Computed values

DFT (LDA) predicts that indium antimonide-I(110) surface (6.9 Å film) has a γ_surf of 0.5 J/m².
DFT-PBE gives a neutral Si vacancy (next to 1 Si and 3 Sn) in Si3Ge2Sn (P3m1) (24-atom cell, from the pure elements) (remark: doubtful: it includes the strain energy of another functional's geometry) a defect formation energy of 0.8 eV.
PET-OMat-S (machine-learned potential) gives a neutral Pb-on-Cd antisite (Pb_Cd) in lead cadmium telluride PbCdTe₂ (R3̄m, rhombohedral) (28-atom cell, from the pure elements) a defect formation energy of -0.2 eV.
r²SCANh predicts that KAgSb₂S₄(100) surface (C2, monoclinic) (10.2 Å film) has a calculated E_g^dir of 2.247 eV.
DFT (LDA) predicts that a neutral Ta vacancy in KTaO3 (Pm-3m) (40-atom cell, from the pure elements) (remark: doubtful: it includes the strain energy of another functional's geometry) has a defect formation energy of 19.1 eV.
SevenNet-0 (machine-learned potential) gives SrCaPBr(110) surface (P4/mmm, tetragonal) (12.3 Å film) a γ_surf of 0.3 J/m².
DFT (r2SCAN) gives Ag substituting for Cd in hcp Cd (P63/mmc) (under +2% of biaxial strain in the (0001) plane, 6.25% Ag) a N(E) within ~0.4 eV of E_F of 0.307 states/eV per atom.
DFT-PBEsol gives corundum-type indium(III) oxide (R3̄c, rhombohedral) a length of lattice vector a of 5.518 Å and a c of 14.55 Å. Experimentally, In2O3 (R-3c) has a = 5.483, c = 14.493 Å (powder XRD).
DFT-PBEsol predicts that the (110) surface plane of cadmium tin oxide Cd₂Sn₃O₈ (C2/m, monoclinic) (10.9 Å film) has an ionization potential (IP) of 6.7 eV.
DFT-PBEsol predicts that the scandium indium nitride ScInN₂ (P4/mmm, tetragonal) has a volume per atom of 12 A^3/atom.
DFT-PBE gives diamond cubic tin a length of lattice vector a of 6.645 Å, a density ρ of 5.375 g/cm3, an average nearest-neighbor distance of 2.877 Å and a closest contact distance among atoms other than hydrogen of 2.877 Å. In the lab, Sn (Fd-3m) shows a = 6.489 Å (diamond structure) and a density of 5.76 g/cm³ (α, 293 K).
DFT (LDA) gives the (110) surface plane of yttrium scandium indium nitride YScInN₃ (I4mm, tetragonal) (7.0 Å film) an ionization potential (IP) of 4.1 eV.
WC predicts that CsRb6Na5O12 (Pmm2) (remark: doubtful: it includes the strain energy of another functional's geometry) has a ΔE_f of -1.0 eV atom⁻¹.
PW91 predicts that Pb on the In site (Pb_In) in aluminum indium nitride Al₃InN₄ (Pm3̄m, cubic) (1 in 4) has a calculated widest DOS gap near the Fermi level E_F of 0.678 eV and a calculated energy separation between the highest filled and lowest empty states of 0.000 eV.
PBE0@PBE gives YTeF(100) surface (P4/nmm, tetragonal) (12.2 Å film) a calculated E_g^dir of 2.383 eV.
DFT-PBEsol gives Ag on the Au site (Ag_Au) (next to 6 In and 3 La) in intermetallic LaAuIn (P6̄2m, hexagonal) (1 in 9) a length of lattice vector a of 7.723 Å, a c of 4.272 Å, an average distance from the dopant site to its 9 nearest neighbors of 2.981 Å and a volume change per atom of 0.158 %.